When unstrained CsF (Fm-3m) is measured, the band gap is 10.0 eV. Within HSE06@PBE, rock-salt cesium fluoride (+0.75% (001) biaxial strain) is found to have a theoretical band gap E_g of 7.33 eV.
Ti2Ni (I4/mmm) (under biaxial strain of +2.4% in the (001) plane, other dimensions fixed) was studied in HSE06, where its theoretical band gap E_g equals 0.00 eV.
Experimentally, Sr2SnO4 (Cmce) has an optical gap of 4.6 eV (roughly, at an unstated temperature, by optical absorption). Sr2SnO4 (strontium orthostannate) (Cmce) was studied in DD-r2SCANH, where its theoretical band gap E_g equals 5.99 eV.
Within HSE06, TaMn3S8 (R-3m) is found to have a theoretical band gap E_g of 0.00 eV.
ordered Ta0.5Nb0.5Sb (Pmm2) was studied in PBEsol, where its theoretical band gap E_g equals 0.00 eV.
Within HSE06, Pd5In (R32) is found to have a theoretical band gap E_g of 0.00 eV.
In the lab, TlBiS2 (R-3m) shows a band gap of 0.4 eV. TlBiS2 (thallium bismuth sulfide) (R-3m) was studied in HSE06, where its theoretical band gap E_g equals 0.92 eV.
Within HSE06, ordered Sc0.75Al0.25N (C2/m) (under biaxial strain of +1.5% in the (001) plane, other dimensions fixed) is found to have a theoretical band gap E_g of 1.33 eV.
ordered SiSe1.5S0.5 (C2) was studied in r2SCAN, where its theoretical band gap E_g equals 2.88 eV.
ZnB2O4 (zinc metaborate) (C2/c) was studied in HSE06, where its theoretical band gap E_g equals 6.54 eV.
Within HSE06, Ag3NiIn2 (Pm) (remark: doubtful: it relaxed to a cell whose proportions differ from the given one's by over 8%) is found to have a theoretical band gap E_g of 0.00 eV.
ordered TiPtGe0.5Si0.5 (R3m) was studied in optB88-vdW, where its theoretical band gap E_g equals 0.95 eV.